Calculated properties

Crystal, Space group, System, Theory, Remark, Result, experiment
InCuGa2O4, #187, -, GGA-PBEsol, -, volume 12 A^3/atom, -
TiPtSe2Te2, #164, -, r2SCAN+rVV10, -, density of states within about 0.2 eV of the Fermi energy 0.476 states/eV per atom; spin polarization near EF 61.40 %; maximum local spin moment 0.309 Bohr magnetons, -
Nb3W2Mo2, #42, ε_biax = +0.75% in the (001) plane, GGA-PBEsol, -, volume 16 A^3/atom, -
Cd2HgS2Se, #156, ε_biax = -0.8% in the (0001) plane, GGA-PBE, doubtful: the gap is so narrow that the bands may be crossed or inverted, computed bandgap energy 0.1 eV, -
zinc blende SnGe, -, "+3% equibiaxial strain in (001), other strain components zero", GFN1-xTB (tight binding), -, minimum optical phonon frequency ω_min at the Γ point (imaginary modes negative) 207.9 1/cm, -
zinc metasilicate, #12, -1.5% strain applied along the [010] axis, GLLB-SC, -, conduction-band effective mass 0.39 mₑ, -
cubic perovskite strontium zirconate, -, -, GGA-PBEsol, -, volume 14 A^3/atom, SrZrO3 (Pnma): volume = 13.79 Å³/atom (diffraction)
MgAgAs-type LuAuSn, -, at 3 GPa, r²SCAN, -, minimum optical phonon frequency ω_min at the Γ point (imaginary modes negative) 139.5 1/cm, -
NaLiSiH6, #216, -0.5% strain applied along the [111] axis, GW (G₀W₀@PBE), -, computed bandgap energy 3.8 eV, -
Co2NiSi6, #71, -, GGA-PBEsol, -, density of states within about 0.2 eV of the Fermi energy 0.233 states/eV per atom, -
15R-zinc sulfide, -, -, Stillinger-Weber (force field), -, volume 20 A^3/atom, "volume = 19.85 Å³/atom (15-layer polytype, diffraction)"
SnSi3Ge4, P-4m2, -0.8% uniaxial strain along [001], GGA-PBE, -, average lateral strain 0.222 %, -
NbMoSe2Te2, -, sheet, GGA-PBE, -, density of states within about 0.2 eV of the Fermi energy 0.472 states/eV per atom, -
SnSiO4, #82, -, GGA-PBE, -, conduction-band effective mass 0.60 mₑ, -
lithium iron(III) pyrophosphate, #4, -1% strain applied along the [001] axis, GGA-PBE, not the ground state, lattice parameter a 4.934 Å; unit-cell edge length b 8.269 Å; c lattice constant 6.972 Å; density ρ 2.914 g/cm³; mean nearest-neighbour (NN) spacing 1.613 Å; distance from phosphorus to the closest atom in its first coordination shell 1.520 Å, "LiFeP2O7 (P21): a = 4.823, b = 8.081, c = 6.942 Å (powder, diffraction, on the paper's own axes)"
NbRu2Co, #123, -, GGA-PBE, -, bulk modulus B0 257 GPa, -
CoPt2Cu, I-4m2, -, SevenNet-l3i5 (machine-learned potential), -, bulk modulus B0 220 GPa, -
MgMnSSe, Pmm2, -, GGA-PBE, not the ground state, magnetization M 1.2 μB per atom, -
La2Pd2Bi, #127, -, GGA-PBEsol, -, minimum optical phonon frequency ω_min at the Γ point (imaginary modes negative) 51.67 1/cm, -
ScAlO3, R3m, -, SevenNet-0 (machine-learned potential), without LO-TO splitting, highest optical phonon frequency at Γ 671 1/cm, -
CdZnI4, -, two-dimensional (2D) nanosheet, PBE+U, -, computed bandgap energy 2.3 eV, -
Pb2FeNbO6, #123, ε_biax = -0.8% in the (001) plane, r²SCAN, -, volume 13 A^3/atom, -
BaAuInAs2, #156, -1.5% strain applied along the [0001] axis, GGA-PBEsol, -, lattice parameter a 4.463 Å; c lattice constant 7.774 Å; density ρ 7.417 g/cm³; mean nearest-neighbour (NN) spacing 2.767 Å; distance from arsenic to the closest atom in its first coordination shell 2.578 Å; longest center-to-vertex distance in the As coordination polyhedron 2.764 Å, -
cubic ZrO2, Fm-3m, -, r²SCAN, -, formation energy from the elements -3.7 eV/atom, ZrO2 (phase not stated): formation enthalpy = -1090 kJ/mol (298 K)